First-principles data

- K₃SbBr₆ (space group Fm-3m, No. 225): HSE06@PBE computed Eg^dir 3.617 eV
- C₅FeO₅ (space group C2/c, No. 15): N12-SX computed Eg^dir 4.884 eV
- BaPb₄S₅ (space group Immm, No. 71), in the BaPb₄Se₅ lattice: DFT-HSE06 computed Eg^dir 1.869 eV
- BeCd₃S₄ (space group P-43m, No. 215): GW (G₀W₀@r2SCAN) computed Eg^dir 2.951 eV
- C₆H₆ClN (space group P2₁/m, No. 11): DFT (LDA) computed Eg^dir 3.713 eV
- BaSi₇P₁₀ (space group P1, No. 1), -1.6% (001) biaxial strain: DFT-PBEsol computed Eg^dir 0.634 eV
- Sc₂Sb₂Se₃Te₃ (space group Pm, No. 6), pressurized to 2 GPa: LAK computed Eg^dir 0.486 eV
- CaO₂ (space group I4/mmm, No. 139), pressurized to 12 GPa: DFT-HSE06 computed Eg^dir 4.776 eV
- C5H4Br2OS2 (space group C2/c): HSE06+D3(BJ) computed Eg^dir 3.674 eV
- Bi2CN2O2 (space group P-3m1), -1.2% biaxial strain in the (10-10) plane: DFT-r2SCAN computed Eg^dir 2.674 eV
- Al₂Se₅ (space group C2/m, No. 12), pressurized to 4.5 GPa: M05-2X computed Eg^dir 4.332 eV
- ScF3 (space group Pm-3m): DFT-HSE06 computed Eg^dir 9.311 eV
- Ca3PClBr2 (space group P4/mmm): DFT-HSE06 computed Eg^dir 2.612 eV, directionally averaged hole effective mass (harmonic mean) 0.455 m_e
- ZrMoWO₈ (space group Cm, No. 8), pressurized to 3 GPa: HSE12s computed Eg^dir 4.739 eV
- GeI3 (space group R-3): revPBE0 computed Eg^dir 3.717 eV
- C₇H₇NO₃S (space group P-1, No. 2), pressurized to 6 GPa: HSE06+D3(BJ) computed Eg^dir 2.736 eV
- Al7PBi2Sb4 (space group R3m): AK13 computed Eg^dir 0.602 eV
- MgGaAlSe₃Te (space group P1, No. 1): DFT-HSE06 computed Eg^dir 2.997 eV, Voigt–Reuss–Hill shear modulus 19.23 GPa, Young's modulus (Voigt–Reuss–Hill average) 48.89 GPa, polycrystalline Poisson's ratio ν (Hill average) 0.271, polycrystalline longitudinal elastic wave velocity vl 3.812 km s⁻¹, transverse wave speed cT in a polycrystalline solid 2.136 km s⁻¹
- brookite TiO2 (space group Pbca), -0.75% uniaxial strain along [100]: GFN1-xTB (tight binding) computed Eg^dir 2.121 eV [measured: unstrained TiO2 (brookite, Pbca): band gap = 3.2 eV (direct)]
- In₂Al₃As₄P (space group I-4m2, No. 119): DFT-HSE06 computed Eg^dir 1.784 eV
- Au₂HPSe₄ (space group P1, No. 1): DFT-r2SCAN computed Eg^dir 1.647 eV
- InSbSiTe₄, nanosheet, in the InSbGeTe₄ lattice: HSE06@PBE computed Eg^dir 0.686 eV
- Li2YSbS4 (space group I-4m2): DFT-HSE06 computed Eg^dir 0.328 eV
- O3-NaCoO₂ (space group R-3m, No. 166), under uniaxial strain of +1% in the [1-100] direction: GLLB-SC computed Eg^dir 2.564 eV
- TiSOCl6 (space group P-1), at 3 GPa: HSEsol computed Eg^dir 3.493 eV
- BaMgAg₂V₂O₈ (space group P-3, No. 147), under uniaxial strain of +1.6% in the [0001] direction: DFT-HSE06 computed Eg^dir 4.636 eV
- SrPb₂SnTe₃S (space group Pm, No. 6): DFT-PBEsol computed Eg^dir 0.660 eV
- CdHg₂ZnS₄ (space group P3m1, No. 156): DFT (LDA) (remark: doubtful: the gap is so narrow that the bands may be crossed or inverted) computed Eg^dir 0.122 eV
- Li₃TaO₄ (space group Pmn2₁, No. 31): DD-r2SCANH computed Eg^dir 8.940 eV [measured: Li3TaO4 (alloy, Fm-3m): smallest direct gap = 4.95 eV (diffuse reflectance)]
- CsAsCl₆ (space group R-3m, No. 166): PBE0 computed Eg^dir 3.285 eV
- BaGa2Se4 (space group Cccm): DFT (LDA) computed Eg^dir 1.853 eV
- Al2ZrO5 (space group Cmcm): DFT-HSE06 computed Eg^dir 6.713 eV, directionally averaged hole effective mass (harmonic mean) 1.094 m_e, Voigt–Reuss–Hill shear modulus 76.29 GPa, Young's modulus (Voigt–Reuss–Hill average) 199.1 GPa, polycrystalline Poisson's ratio ν (Hill average) 0.305, polycrystalline longitudinal elastic wave velocity vl 8.037 km s⁻¹